Simulation summary

formula & symmetry & system & method & remark & result & measured \\
\hline
cubic NbNi₇ & Fm3̄m & - & r2SCAN & - & net magnetic moment μ 0.3 μB/atom & - \\
hexagonal Mo₃Ni₂O₈ & P6₃mc & under biaxial strain of +2% in the (0001) plane & r2SCAN & doubtful: this method may have relaxed the cell to another structure than the given one & DOS within ~0.4 eV of EF 0.293 states/eV per atom; degree of spin polarisation around EF -56.80 %; largest local magnetic moment (spin contribution) 1.649 μB; energy difference ΔE with respect to the unstrained lattice 10.06 meV per atom; average in-plane stress (tensile positive) 7.256 GPa & unstrained Mo3Ni2O8 (hexagonal, polar honeycomb M2Mo3O8 type, P63mc): ordered moment 1.1 μB (single crystal, for Ni, 2 K, single-crystal neutron diffraction) \\